rhombohedral CaZnSeTe (No. 160) was studied in PBE (remark: doubtful: it includes the strain energy of another functional's geometry), where its enthalpy of formation equals -0.96 eV per atom.

In the lab, SiC (phase not stated) shows a formation enthalpy of -65 kJ/mol (298 K). Within PBE, 39R-SiC (No. 160) (remark: doubtful: it includes the strain energy of another functional's geometry) is found to have an enthalpy of formation of -0.28 eV per atom.

Within r²SCAN+D3(BJ), trigonal InAlPSb (No. 156) (remark: doubtful: it includes the strain energy of another functional's geometry) is found to have an enthalpy of formation of -0.31 eV per atom.

Within MACE-MPA-0 (machine-learned potential), CaBi2O6 (P42/mnm) is found to have an enthalpy of formation of -1.49 eV per atom.

Within r2SCAN, Sr2PbHf3O9 (P4/mmm) (remark: doubtful: it includes the strain energy of another functional's geometry) is found to have an enthalpy of formation of -3.42 eV per atom.

Within vdW-DF-cx, hexagonal NbMoN<sub>2</sub> (No. 194) (remark: doubtful: it includes the strain energy of another functional's geometry) is found to have an enthalpy of formation of -1.19 eV per atom.

tetragonal TiVCN (No. 123) was studied in WC, where its enthalpy of formation equals -1.33 eV per atom.

When YSn3 (Pm-3m) is measured, the formation enthalpy is -209.2 kJ/mol (calorimetry). AuCu3-type YSn<sub>3</sub> (No. 221) was studied in PET-OMat-S (machine-learned potential), where its enthalpy of formation equals -0.45 eV per atom.

Experimentally, ZrSiO4 (phase not stated) has a formation enthalpy of -2033.4 kJ/mol, or -3.5125 eV/atom (298 K). orthorhombic ZrSiO<sub>4</sub> (No. 26) was studied in PBE, where its enthalpy of formation equals -3.03 eV per atom.

W2CrO9 (Cmmm) was studied in PBE, where its enthalpy of formation equals -1.82 eV per atom.

Within PBEsol, tetragonal V<sub>3</sub>Re (No. 123) is found to have an enthalpy of formation of -0.26 eV per atom.

Within vdW-DF-C09, orthorhombic VNbO<sub>4</sub> (No. 65) (remark: doubtful: it includes the strain energy of another functional's geometry) is found to have an enthalpy of formation of -2.73 eV per atom.

Within r2SCAN, trigonal La<sub>2</sub>YScO<sub>6</sub> (No. 156) is found to have an enthalpy of formation of -3.71 eV per atom.

rhombohedral Ge<sub>2</sub>BiSbSe<sub>5</sub> (No. 160) was studied in LDA (remark: doubtful: it includes the strain energy of another functional's geometry), where its enthalpy of formation equals -0.23 eV per atom.

Within vdW-DF2, Ga2CS (R3m) is found to have an enthalpy of formation of -0.14 eV per atom.

Within vdW-DF, Pb4SSe3 (P4/mmm) is found to have an enthalpy of formation of -0.70 eV per atom.

tetragonal Ba<sub>2</sub>TiNbO<sub>6</sub> (No. 123) was studied in PBEsol (remark: doubtful: it includes the strain energy of another functional's geometry), where its enthalpy of formation equals -3.21 eV per atom.

Within PBEsol, TaZrN2 (P4/mmm) is found to have an enthalpy of formation of -1.50 eV per atom.

orthorhombic Pb<sub>2</sub>TiSnO<sub>6</sub> (No. 25) was studied in optB88-vdW, where its enthalpy of formation equals -2.10 eV per atom.

monoclinic ordered Sn<sub>0.625</sub>Si<sub>0.375</sub> (No. 8) was studied in TPSS (remark: doubtful: it includes the strain energy of another functional's geometry), where its enthalpy of formation equals 0.17 eV per atom.

Within PBE, orthorhombic ordered Si<sub>0.125</sub>Ge<sub>0.875</sub> (No. 25) is found to have an enthalpy of formation of 0.03 eV per atom.

orthorhombic MnGaAlO<sub>4</sub> (No. 74) was studied in PBE+U, where its enthalpy of formation equals -2.53 eV per atom.

Experimentally, ZrO2 (baddeleyite, P21/c) has a formation enthalpy of -1097.5 kJ/mol (298 K). Within SevenNet-l3i5 (machine-learned potential), rutile-type ZrO<sub>2</sub> is found to have an enthalpy of formation of -3.29 eV per atom.

trigonal InGa<sub>2</sub>BSb<sub>4</sub> (No. 156) was studied in PBE, where its enthalpy of formation equals 0.16 eV per atom.